Simulation summary

Within LDA, Ga₄P₃Sb (space group I4̄2m) is found to have a formation energy of -0.30 eV per atom.
Within PBEsol, CsHSe (space group Ama2) is found to have a computed band gap of 2.62 eV.
Experiment gives PbO2 (β, P42/mnm) an optical gap of 1.7 eV. pyrite-type PbO₂ was studied in TASK, where its computed band gap equals 0.00 eV.
Within HSE06, Ag₂AuTlTiS₄ (space group P4̄2m) (remark: doubtful: it includes the strain energy of another functional's geometry) is found to have an energy of mixing from Ag3TlTiS4 and Au3TlTiS4 in the P-43m structure of -1.131 meV/atom.
Rh₂CuGe (space group P4/mmm) was studied in PBEsol, where its bulk modulus equals 226 GPa.
Experiment gives unstrained CaAg2 (Imma) a volume of 23.05 Å³/atom (diffraction). CaAg₂ (space group Imma) (biaxially strained by -1.5% in the (010) plane) was studied in PBEsol, where its volume equals 21.9 Å³ per atom.
YPd₂Zn (space group Fm3̄m) was studied in PBEsol, where its volume equals 17.3 Å³ per atom.
Within SevenNet-0 (machine-learned potential), Cs2PtI2Br2 (space group Pmm2) is found to have a bulk modulus of 8 GPa.
Zr₂NiPb (space group P2₁/m) was studied in vdW-DF-C09 (remark: doubtful: it includes the strain energy of another functional's geometry), where its formation energy equals -0.23 eV per atom.
Mg2HgS3 (space group Cc) was studied in LAK (remark: doubtful: it includes the strain energy of another functional's geometry), where its formation energy equals -1.15 eV per atom.
Within PBEsol, MnCo₂Ga₃ (space group P4/mmm) (biaxially strained by -1.2% in the (110) plane) is found to have a volume of 11.7 Å³ per atom.
MgAu₅Al (space group P4/mmm) was studied in PET-OMat-S (machine-learned potential), where its shear modulus (Hill average) equals 26.90 GPa, its Young's modulus (Hill average) equals 74.50 GPa, its elastic constant C11 equals 141.1 GPa, its elastic constant C12 equals 79.58 GPa, its elastic constant C13 equals 97.32 GPa and its elastic constant C33 equals 142.2 GPa.